1. CuMnVO<sub>4</sub> (Cmcm, orthorhombic), transition: Néel: HSE06 fit to orders mean-field Néel temperature T_N from HSE06 energy mapping 50 K, Curie-Weiss temperature from HSE06 energy mapping -42 K, magnon bandwidth W from a fit to HSE06 energies of magnetic configurations 5 meV, magnon velocity from HSE06 energy mapping 2.08 km/s
2. bunsenite (nickel monoxide), transition: Néel: HSE06 fit to orders mean-field Néel temperature T_N from HSE06 energy mapping 439 K, Curie-Weiss temperature from HSE06 energy mapping -401 K, magnon bandwidth W from a fit to HSE06 energies of magnetic configurations 119 meV, magnon velocity from HSE06 energy mapping 40.5 km/s; vs measured: Curie-Weiss temperature = -1310 K, highest magnon energy = 117 meV (roughly, at 78 K, by inelastic neutron scattering, on a crystal with four domains)